According to DFT (PBEsol), bismuth on the silicon site in Mn₃Si (trimanganese silicide) [P4/mmm, tetragonal] (site fraction 1/8) (remark: doubtful) has a DOS near EF (about ±0.4 eV) of 1.122 states/eV per atom, a spin polarisation of the electronic states near the Fermi level of 64.02 %, a cell spin magnetic moment of 9.348 μ_B and a largest local magnetic moment (spin contribution) of 2.317 μ_B.

According to vdW-DF3-opt2, palladium on the gold site (site 1 of 2) in Sr₄Au₃Bi [I4/mmm, tetragonal] (site fraction 1/15) has a DOS near EF (about ±0.4 eV) of 0.489 states/eV per atom.

At the HISS level, Ni substituting for Ir (next to 3 Al and 6 Th) in ThIrAl [P31m] (1 in 9) shows a DOS near EF (about ±0.4 eV) of 0.455 states/eV per atom.

At the DFT-LDA level, Y substituting for Au in Nb3Au2 [I4/mmm] (1 in 10) shows a DOS near EF (about ±0.4 eV) of 0.734 states/eV per atom.

According to optB88-vdW, L12 TiPd3 [Pm-3m] has a DOS near EF (about ±0.4 eV) of 0.892 states/eV per atom.

According to r²SCAN+rVV10, a neutral molybdenum monovacancy in Mo₂CoNi [I4/mmm, tetragonal] (calculated in a cell of 32 atoms) has a DOS near EF (about ±0.4 eV) of 0.747 states/eV per atom, a spin polarisation of the electronic states near the Fermi level of 14.56 %, a cell spin magnetic moment of 8.338 μ_B and a largest local magnetic moment (spin contribution) of 1.390 μ_B.

At the DFT (PBEsol) level, Ti₂NbSb [P4/mmm, tetragonal] shows a DOS near EF (about ±0.4 eV) of 0.790 states/eV per atom, a modulus of rigidity (Hill average) of 72.94 GPa, an aggregate Young's modulus Y (VRH) of 186.5 GPa, an elastic constant C11 of 216.6 GPa, an elastic constant C12 of 111.6 GPa and an elastic constant C13 of 82.83 GPa.

At the DFT (PBEsol) level, Rh₃Co [P6₃/mmc, hexagonal] shows a DOS near EF (about ±0.4 eV) of 1.335 states/eV per atom, a spin polarisation of the electronic states near the Fermi level of 6.26 % and a largest local magnetic moment (spin contribution) of 1.972 μ_B.

According to r2SCAN meta-GGA, a neutral C vacancy in Sc4GeCBi [P21/m] (28-atom cell) has a DOS near EF (about ±0.4 eV) of 0.708 states/eV per atom.

According to DFT (PBEsol), carbon on the nitrogen site in Y₅N [R3̄m, rhombohedral] (site fraction 1/4) has a DOS near EF (about ±0.4 eV) of 1.094 states/eV per atom.

According to DFT (PBEsol), a neutral titanium monovacancy (site 1 of 5) in Ti₁₂PtIn₃ [P4/mmm, tetragonal] (calculated in a cell of 32 atoms) has a DOS near EF (about ±0.4 eV) of 1.320 states/eV per atom.

At the HSE06 hybrid DFT level, Na substituting for Nb in Nb4N5 [I4/m] (1 in 16) shows a DOS near EF (about ±0.4 eV) of 0.113 states/eV per atom.

At the r²SCAN+SOC level, Ga₃Al₃N₅As [P3m1, trigonal] shows a DOS near EF (about ±0.4 eV) of 0.113 states/eV per atom.

According to DFT (PBEsol), a neutral scandium monovacancy in ScTaRuIr [F4̄3m, cubic] (calculated in a cell of 32 atoms) has a DOS near EF (about ±0.4 eV) of 0.750 states/eV per atom.

At the SOGGA level, Ti2Ru6B [Fm-3m] shows a DOS near EF (about ±0.4 eV) of 1.090 states/eV per atom.

According to rev-vdW-DF2, 1T-hafnium ditelluride [P3̄m1, trigonal] has a DOS near EF (about ±0.4 eV) of 0.253 states/eV per atom.

According to DFT-LDA, CuIn₂Bi₂ [C2/c, monoclinic] (remark: doubtful) has a DOS near EF (about ±0.4 eV) of 0.378 states/eV per atom.

At the HSE03 level, MnFe3Co2SnSi [P-4m2] shows a DOS near EF (about ±0.4 eV) of 0.395 states/eV per atom, a spin polarisation of the electronic states near the Fermi level of -26.94 % and a largest local magnetic moment (spin contribution) of 3.315 μ_B.

According to r2SCAN meta-GGA, ordered Mo₀.₂₅W₀.₇₅Pt [Fmm2, orthorhombic] has a DOS near EF (about ±0.4 eV) of 0.572 states/eV per atom and a MoPt–WPt mixing energy (Pmma endmembers as reference) of -2.238 meV per atom.

At the r²SCAN+D3(BJ) level, a neutral sulfur antisite on the tungsten site in TaWS₂Se₂ [P3m1, trigonal] (calculated in a cell of 24 atoms) shows a DOS near EF (about ±0.4 eV) of 0.502 states/eV per atom.

Experiment gives Co (cubic close-packed (fcc), nanocrystalline, Fm-3m) an ordered moment of 1.8 μB (film, 21.6 nm, for Co, 300 K, SQUID magnetometry). According to MS-B86bl, face-centered cubic cobalt has a DOS near EF (about ±0.4 eV) of 0.716 states/eV per atom, a spin polarisation of the electronic states near the Fermi level of -54.86 % and a largest local magnetic moment (spin contribution) of 1.786 μ_B.

According to r2SCAN meta-GGA, tin on the antimony site (3-fold site) in BaSb₃ [C2/m, monoclinic] (site fraction 1/24) has a DOS near EF (about ±0.4 eV) of 0.155 states/eV per atom.

According to r2SCAN meta-GGA, antimony on the bismuth site in Sc₄BBi₂ [I4/mmm, tetragonal] (site fraction 1/10) has a DOS near EF (about ±0.4 eV) of 0.590 states/eV per atom.

According to HISS, a neutral oxygen interstitial in Ti₄Cu₃O₁₂ [Im3̄, cubic] (calculated in a cell of 38 atoms) has a DOS near EF (about ±0.4 eV) of 0.277 states/eV per atom.